Computed values

With r²SCAN+rVV10, we obtain for CsSbCl₆ (space group #166) a volume of 30 Å³/atom.

With DFT-r2SCAN, we obtain for N₃S₄Cl (space group #63) a volume of 21 Å³/atom.

With DFT-HSE06, we obtain for CsLuBiF₇ (space group #63) a volume of 19 Å³/atom.

With DFT-r2SCAN, we obtain for PbO₂ (space group #141) a volume of 16 Å³/atom. In experiments on PbO2 (P42/mnm), the volume is 13.88 Å³/atom (diffraction).

With DFT-r2SCAN, we obtain for LiBaBr₂Cl (space group #63) a volume of 28 Å³/atom.

Calculations on BaLa2H6 (space group I4/mmm) with DFT-r2SCAN yield a volume of 17 Å³/atom.

Calculations on Gd₃GaN (space group #221) with DFT-r2SCAN yield a volume of 22 Å³/atom.

Calculations on MgZrF₆ (space group #63) with DFT-r2SCAN yield a volume of 17 Å³/atom.

Calculations on Cs₄Cr₆S₇ (space group #6) with r²SCAN+rVV10 yield a volume of 26 Å³/atom.

Calculations on AuIn₂ (space group #11) with DFT-r2SCAN yield a volume of 22 Å³/atom. Experimentally, AuIn2 (Fm-3m) has a volume of 22.91 Å³/atom (diffraction).

Calculations on K2SbAs3Te2 (space group P-1) with DFT-r2SCAN yield a volume of 34 Å³/atom.

With r²SCAN+D4, we obtain for PbFCl-type YOCl a volume of 17 Å³/atom. When it is measured, the volume is 16.75 Å³/atom (diffraction).